crystal	space group	case	method	remark	result	measured
orthorhombic CsLiFeS$_{2}$	Cmme, no. 67	spins up-up-down	TASK	-	largest on-site spin moment 3.385 μB	-
CdMnOS	Pmmn	spins up-down-up-down	LDA	-	largest on-site spin moment 3.222 μB	-
tetragonal Ti$_{3}$Au$_{2}$In	P4/mmm, no. 123	at 8 GPa	HSE06	doubtful	largest on-site spin moment 0.830 μB	-
rhombohedral LiPrS$_{2}$	R$\bar{3}$m, no. 166	-	PBEsol+SOC	-	largest on-site spin moment 1.845 μB; max. abs. orbital moment on a single atom 1.799 μB	-
CsFeO6I	P312	at 5 GPa	PBEsol	-	largest on-site spin moment 1.666 μB	-
SrCoPdO6	P-31m	+2% uniaxial strain along [0001]	HSE06	-	largest on-site spin moment 1.033 μB	-
Hf2TiVO8	Pmm2	at 4.5 GPa	LDA+U	-	largest on-site spin moment 0.989 μB	-
tetragonal Ca$_{2}$VO$_{4}$	I$\bar{4}$2d, no. 122	spins ferromagnetic	PBEsol	-	largest on-site spin moment 0.853 μB	-
PbMn2F6	P-31m	-	DSH	-	largest on-site spin moment 4.714 μB	-
Mn3FePb2F12	C2	-	r2SCAN	-	largest on-site spin moment 4.423 μB	-
rhombohedral BaVCl$_{6}$	R$\bar{3}$, no. 148	spins parallel	r2SCAN	-	largest on-site spin moment 1.026 μB	-
tetragonal LaNd$_{2}$SnO	P4/mmm, no. 123	-	HISS	doubtful: the cells may be in different spin or electronic states, so their differences needn't come from the stated change	largest on-site spin moment 3.012 μB	-
monoclinic NiVO$_{4}$	C2/m, no. 12	-	HSE06	-	largest on-site spin moment 0.925 μB	-
RbErS2	R-3m	-	r2SCAN	-	largest on-site spin moment 2.797 μB	-
Sr2LaFe3O9	P-3m1	-	HSE12s	-	largest on-site spin moment 4.075 μB	Sr2LaFe3O9 (phase not stated): ordered moment = 2.8 μB (for Fe, Fe5+ site, charge-ordered state, approximate, neutron diffraction)
Cs3RbIr2Cl2Br10	Pmm2	at 2 GPa	LDA	doubtful: the smearing may have much effect on the result	largest on-site spin moment 0.001 μB	-
orthorhombic MnPb$_{4}$	Fmmm, no. 69	+2% biaxial strain in the (001) plane	r2SCAN	not the ground state	largest on-site spin moment 3.980 μB; E$_{strain}$ 6.645 meV per atom; mean in-plane normal stress in the tension-positive convention 1.841 GPa	-
rhombohedral ferric bromide	R$\bar{3}$, no. 148	at 2 GPa	LAK	-	largest on-site spin moment 3.921 μB	FeBr3 (R-3) at ambient pressure: ordered moment = 4.9 μB (single crystal, for Fe, 4.8 K, single-crystal neutron diffraction)
tetragonal ZnCrSi$_{4}$O$_{10}$	P4/ncc, no. 130	-	HISS	-	largest on-site spin moment 3.351 μB	-
γ-MnS	P63mc	at 3 GPa	r2SCAN	not the ground state	largest on-site spin moment 4.238 μB	MnS (wurtzite, P63mc) at ambient pressure: ordered moment = 5 μB (for Mn)
cubic HfCrRuAl	F$\bar{4}$3m, no. 216	-	r2SCAN+SOC	-	largest on-site spin moment 3.231 μB; max. abs. orbital moment on a single atom 0.034 μB	-
monoclinic K$_{2}$NiPbO$_{4}$	P2/m, no. 10	spins alternating (100) planes	HSE06	-	largest on-site spin moment 1.750 μB	-
tetragonal Co$_{2}$PdGeSi$_{2}$	P4/mmm, no. 123	at 12 GPa	PBEsol+SOC	-	largest on-site spin moment 0.462 μB; max. abs. orbital moment on a single atom 0.019 μB	-
trigonal InZnVF$_{6}$	P312, no. 149	spins alternating (10-10) planes	PBEsol	-	largest on-site spin moment 1.512 μB; energy difference E − E$_{FM}$ (reference initialized as FM) 10.78 meV per V atom	-